Simulation summary

Task: estimate the GW (G0W0@PBE) result for wurtzite GaP (P63mc) (-0.75% biaxial strain in the (0001) plane).
Answer: calculated electronic band gap 2.1 eV
As measured, GaP (P63mc) has a band gap of 2.19 eV (nanostructure, film, 10 K, photoluminescence excitation).

Q: What does optB88-vdW give for HfPtS4 (P2/m, no. 10)?
A: The calculated electronic band gap is 0.7 eV.

Task: estimate the PBE result for Hf3Si3As8 (Imm2, no. 44).
Answer: calculated electronic band gap 0.0 eV

Q: What does HSE06@PBE give for SnSiO4 (P21, no. 4) (+0.75% strain applied along the [001] axis)?
A: The calculated electronic band gap is 4.9 eV.

Task: estimate the HSE06 result for Rb2NaFeF6 (Fm-3m, no. 225).
Answer: calculated electronic band gap 5.1 eV

Q: What does HSE06@PBE give for Pb2SSe (P4/mmm)?
A: The calculated electronic band gap is 0.5 eV.
Measurements on PbS0.5Se0.5 (alloy, Fm-3m) find a band gap of 0.33 eV (300 K).

Q: What does r2SCAN give for YSiGeNbS8 (I-4m2) (-3% biaxial strain in the (001) plane, other dimensions held)?
A: The calculated electronic band gap is 1.1 eV.

Q: What does LAK give for Ni2Al5 (R-3m) (+1.6% biaxial strain in the (0001) plane, other dimensions held)?
A: The calculated electronic band gap is 0.0 eV.

Q: What does r2SCAN+SOC give for SrTaNO2 (Pmc21, no. 26)?
A: The calculated electronic band gap is 1.5 eV.
As measured, SrTaNO2 (perovskite, I4/mcm) has an optical gap of 2.1 eV (powder, 298 K, diffuse reflectance onset).

Q: What does HSE06@PBE give for NaBH8O7 (P-1) (+2% biaxial strain in the (001) plane)?
A: The calculated electronic band gap is 6.3 eV.

Task: estimate the GW (G0W0@PBE) result for La2O3 (P6/mmm, no. 191) (starting from the P321 structure).
Answer: calculated electronic band gap 2.6 eV
Experiment gives La2O3 (P-3m1) a band gap of 6.0 eV (approximate).

Q: What does HSEsol give for ScAlB2N4 (P3m1, no. 156) (with the lattice vectors of GaAlB2N4)?
A: The calculated electronic band gap is 3.0 eV.

Task: estimate the LDA result for moganite (SiO2) (C2/c).
Answer: calculated electronic band gap 6.1 eV
When SiO2 (phase not stated) is measured, the band gap is 9.0 eV (indirect).

Q: What does GFN1-xTB (tight binding) give for Ge6SiC5 (Cm, no. 8) (pressure: 12 GPa)?
A: The calculated electronic band gap is 0.0 eV.

Q: What does HSE06 give for Ba2LiScO4 (P4/mmm, no. 123) (under biaxial strain of +0.5% in the (001) plane)?
A: The calculated electronic band gap is 3.1 eV.

Q: What does PBEsol give for Ga4NAs3 (P3m1, no. 156)?
A: The calculated electronic band gap is 0.0 eV.

Q: What does LDA give for orthorhombic LaScO3?
A: The calculated electronic band gap is 4.0 eV.
As measured, it has a band gap of 6.0 eV (onset of optical conductivity).

Task: estimate the RPBE result for beta-Y2Si2O7.
Answer: calculated electronic band gap 5.3 eV

Q: What does HSE06@PBE give for WZ InP (+2% strain applied along the [0001] axis)?
A: The calculated electronic band gap is 1.1 eV.
In experiments on InP (P63mc), the band gap is 1.42 eV (nanostructure, 300 K, photoluminescence).

Q: What does r2SCAN+D3(BJ) give for In3NPAs (P3m1, no. 156) (under biaxial strain of +1.5% in the (0001) plane)?
A: The calculated electronic band gap is 0.0 eV.

Task: estimate the GW (G0W0@PBE) result for zinc-blende ZnO.
Answer: calculated electronic band gap 1.7 eV
In the lab, it shows a band gap of 3.27 eV (zinc blende).

Q: What does LDA give for LaVSe4 (P2/m)?
A: The calculated electronic band gap is 0.0 eV.

Q: What does HSE06 give for chalcopyrite CuGaTe2 (I-42d, no. 122)?
A: The calculated electronic band gap is 1.4 eV.
Experiment gives CuGaTe2 (I-42d) a band gap of 1.23 eV (chalcopyrite).

Q: What does PBE give for LiLaAg2 (P4/mmm, no. 123) (+1.6% strain applied along the [110] axis)?
A: The calculated electronic band gap is 0.0 eV.

Q: What does PBEsol give for cubic CaSnO3 (pressure: 4 GPa)?
A: The calculated electronic band gap is 1.9 eV.
Experimentally, CaSnO3 (orthorhombic perovskite) at ambient pressure has a band gap of 4.4 eV.

Q: What does HSE06@PBE give for InGaS2 (R3m)?
A: The calculated electronic band gap is 1.7 eV.

Q: What does vdW-DF-cx give for Zn2GeSiN4 (P21) (-3% biaxial strain in the (001) plane)?
A: The calculated electronic band gap is 3.1 eV.

Task: estimate the PBE+D3(BJ) result for W3MoS8 (Imm2, no. 44).
Answer: calculated electronic band gap 0.8 eV
In experiments on Mo0.25W0.75S2 (alloy, P63/mmc), the band gap is 2.27 eV (1 layer, 300 K, scanning tunnelling spectroscopy).

Task: estimate the HSE06@PBE result for PbF2 (P42/mnm, no. 136).
Answer: calculated electronic band gap 4.8 eV
Measurements on PbF2 (CaF2 type, Fm-3m) find a band gap of 5.0 eV (approximate).

Task: estimate the r2SCAN result for GeSiO4 (C2, no. 5) (-4.5% strain along [001], no Poisson relaxation).
Answer: calculated electronic band gap 4.9 eV

Q: What does HSE06@PBE give for HfZrBr4Cl4 (P2, no. 3)?
A: The calculated electronic band gap is 4.4 eV.

Task: estimate the PBEsol result for TaNbC (P3m1) (+2% uniaxial strain along [1-100]).
Answer: calculated electronic band gap 0.0 eV